According to r2SCAN, Ba4TiTe2O12 (R-3m) has a formation enthalpy of -2.43 eV atom⁻¹.
Experiment gives OsTe2 (Pa-3) a volume of 21.81 Å³/atom (diffraction). At the r²SCAN+rVV10 level, osmium ditelluride (OsTe2) (Pa-3) shows an atomic volume of 22.1 Å³/atom.
At the r2SCAN level, the (001) surface of Ti12V2Mo2N15 (Immm) (slab: large) shows a r²SCAN ΔE_ads(H) of -0.65 eV, a r²SCAN ΔE_ads(N) of -2.05 eV and a r2SCAN-calculated ΔΔE_ads(H − N) of 1.41 eV.
According to r2SCAN, delafossite LuAgO2 has a modulus of rigidity of 34 GPa and a tensile modulus of 92 GPa.
At the BEEF-vdW, on RPBE's structures level, the (0001) surface of RhIr2Pt4 (R-3m) (slab: large) shows an OH adsorption energy (BEEF-vdW) of 0.96 eV, an OOH adsorption energy (BEEF-vdW) of 3.86 eV and an E_ads(OH) − E_ads(OOH) (BEEF-vdW) of -2.90 eV.
At the HSE06 level, Li2CuAl3Ge6N12 (Pc) shows a calculated band-gap energy (incl. SOC) of 2.81 eV.
According to r2SCAN, CsY2Si2Te2 (P-3m1) has an atomic volume of 29.6 Å³/atom.
According to r²SCAN+U+rVV10, Cu3Mn2TaO6 (C2/m) has a volumetric mass density of 6.35 g/cm³ and a decomposition energy ΔEd (compound minus competing phases) of 85 meV/atom.
According to r2SCAN, Cs6RhPd23Te12 (Immm) has a volumetric mass density of 7.51 g/cm³, a decomposition energy ΔEd (compound minus competing phases) of 89 meV/atom, an E_coh of 3.55 eV atom⁻¹ and a DOS(EF) of 0.71 per eV per atom.
At the HSE06 level, LiAs5O12 (Pm) shows a calculated band-gap energy (incl. SOC) of 4.38 eV.
At the r²SCAN+rVV10 level, LiAg2SbS4 (I-4) shows a calculated E_gap of 1.11 eV.
At the LDA level, NbPt7B (P4/mcc) shows a formation enthalpy of -0.24 eV atom⁻¹.
According to HSE06, Cu2BeGeSe4 (I-42m) has a magnetic moment per atom of 0.00 μB/atom.
At the r2SCAN level, TaCoNi2 (I4/mmm) shows a volumetric mass density of 12.29 g/cm³, a decomposition energy ΔEd (compound minus competing phases) of 39 meV/atom, an E_coh of 5.73 eV atom⁻¹ and a DOS(EF) of 0.40 per eV per atom.
According to r2SCAN, LiAg2GaAl2O6 (R-3m) has a volumetric mass density of 5.95 g/cm³, a decomposition energy ΔEd (compound minus competing phases) of 20 meV/atom and an E_coh of 5.04 eV atom⁻¹.
At the DD-r²SCANH with spin-orbit coupling level, Ba10CuB5N12 (C2/m) shows a calculated E_gap of 2.61 eV.